Simulation summary

Calculations on intermetallic MgScPt (Pnma, No. 62) with LAK yield a density of states within about 0.4 eV of the Fermi level of 0.559 states/eV per atom. Calculations on substitutional bismuth on the tellurium site ($\mathrm{Bi_{Te}}$) (site 2 of 3) in Hf$_{2}$NbS$_{3}$Te$_{3}$ (P3m1, No. 156) (1 in 12) with rev-vdW-DF2 yield a density of states within about 0.4 eV of the Fermi level of 0.448 states/eV per atom. With HISS, we obtain for intermetallic YNiCuZn (R3m, No. 160) a density of states within about 0.4 eV of the Fermi level of 0.423 states/eV per atom. Calculations on a neutral tin vacancy ($\mathrm{V_{Sn}}$) (site 1 of 3) in intermetallic Sr$_{2}$CaZn$_{3}$Sn$_{4}$ (P-4m2, No. 115) (30-atom cell) with AM05 yield a density of states within about 0.4 eV of the Fermi level of 0.298 states/eV per atom. With rev-vdW-DF2, we obtain for a neutral silver vacancy ($\mathrm{V_{Ag}}$) in intermetallic AgCuIn$_{2}$Bi$_{2}$ (F222, No. 22) (36-atom cell) a density of states within about 0.4 eV of the Fermi level of 0.404 states/eV per atom. With MS-B86bl, we obtain for cubic potassium hexabromoiridate(IV) a density of states within about 0.4 eV of the Fermi level of 0.743 states/eV per atom. With HISS, we obtain for substitutional indium on the tin site ($\mathrm{In_{Sn}}$) in intermetallic La$_{9}$ScSn$_{2}$ (P4/mmm, No. 123) (1 in 4) a density of states within about 0.4 eV of the Fermi level of 1.051 states/eV per atom. Calculations on substitutional tin on the zirconium site ($\mathrm{Sn_{Zr}}$) (next to 3 C) in Zr$_{3}$AlCN (P-3m1, No. 164) (1 in 18) with GGA-PBEsol yield a density of states within about 0.4 eV of the Fermi level of 0.395 states/eV per atom. Calculations on niobium molybdenum germanide (Nb$_{6}$Mo$_{5}$Ge) (C2/m, No. 12) with AM05 yield a density of states within about 0.4 eV of the Fermi level of 0.639 states/eV per atom. Calculations on neutral interstitial hafnium ($\mathrm{Hf_{i}}$) in ordered Hf$_{2}$BiAs$_{0.5}$P$_{0.5}$ (P-3m1, No. 164) (32-atom cell) with GGA-PBEsol yield a density of states within about 0.4 eV of the Fermi level of 0.378 states/eV per atom. With vdW-DF-C09, we obtain for Mo substituting for Nb (site 3 of 3) in Ta7Nb5 (Cmmm) (1 in 10) a density of states within about 0.4 eV of the Fermi level of 1.327 states/eV per atom. Calculations on substitutional tungsten on the hafnium site ($\mathrm{W_{Hf}}$) in intermetallic HfFe$_{4}$Al (F-43m, No. 216) (1 in 4) with AM05 yield a density of states within about 0.4 eV of the Fermi level of 0.840 states/eV per atom, a spin polarisation near the Fermi level of 1.45 %, a net spin moment of the cell of 25.58 μB and a largest spin moment on one atom of 1.782 μB. Calculations on WIrRh2 (Amm2) with vdW-DF-C09 yield a density of states within about 0.4 eV of the Fermi level of 0.680 states/eV per atom. Calculations on intermetallic Ca$_{2}$Cu$_{3}$ZnGa$_{4}$ (P-4m2, No. 115) with HSE yield a density of states within about 0.4 eV of the Fermi level of 0.360 states/eV per atom. Calculations on a neutral scandium vacancy ($\mathrm{V_{Sc}}$) (5-fold site) in Sc$_{10}$As$_{3}$Se$_{3}$ (P31m, No. 157) (48-atom cell) with GGA-PBEsol yield a density of states within about 0.4 eV of the Fermi level of 0.741 states/eV per atom. Calculations on zirconium tungsten titanium telluride (Zr$_{2}$WTiTe$_{8}$) (C2/m, No. 12) with r2SCAN+rVV10 yield a density of states within about 0.4 eV of the Fermi level of 0.524 states/eV per atom. Calculations on Heusler NbCo$_{2}$Al with GGA-PBEsol yield a density of states within about 0.4 eV of the Fermi level of 0.528 states/eV per atom, a spin polarisation near the Fermi level of 13.50 % and a largest spin moment on one atom of 0.993 μB. Experimentally, it has an ordered moment of 0.67 μB (for Co). With r²SCAN, we obtain for intermetallic Zr$_{2}$PdCu$_{3}$In$_{2}$ (P-4m2, No. 115) a density of states within about 0.4 eV of the Fermi level of 0.271 states/eV per atom. Calculations on Sc4TaPN4 (Immm, #71) with r²SCAN yield a density of states within about 0.4 eV of the Fermi level of 0.201 states/eV per atom and an energy of mixing from Sc4TaN5 and Sc4TaP5 in the Immm structure of 182.3 meV/atom. With r²SCAN, we obtain for a neutral tantalum vacancy ($\mathrm{Vac_{Ta}}$) (site 2 of 3) in vanadium tantalum niobium carbide (VTa$_{3}$NbC$_{5}$) (R3m, No. 160) (40-atom cell) a density of states within about 0.4 eV of the Fermi level of 0.316 states/eV per atom. Calculations on a neutral Ni vacancy (site 2 of 2) in Ni6InSn (P-6m2) (24-atom cell) with HISS yield a density of states within about 0.4 eV of the Fermi level of 0.441 states/eV per atom. With HISS, we obtain for B11 TiAg a density of states within about 0.4 eV of the Fermi level of 0.281 states/eV per atom. With DFT-LDA, we obtain for substitutional tin on the palladium site ($\mathrm{Sn_{Pd}}$) in B2 PdIn (1 in 16) a density of states within about 0.4 eV of the Fermi level of 0.333 states/eV per atom. With AM05, we obtain for neutral germanium on the iridium site ($\mathrm{Ge_{Ir}}$) (4-fold site) in yttrium iridium germanide (Y$_{4}$Ir$_{7}$Ge$_{6}$) (Im-3m, No. 229) (34-atom cell) a density of states within about 0.4 eV of the Fermi level of 0.280 states/eV per atom.